Experimentally, PbFBr (P4/nmm) has a volume of 22.10 Å³/atom (diffraction). At the r²SCAN+rVV10 level, PbFBr in Cmcm, orthorhombic shows a volume of 26.5 Å³ per atom.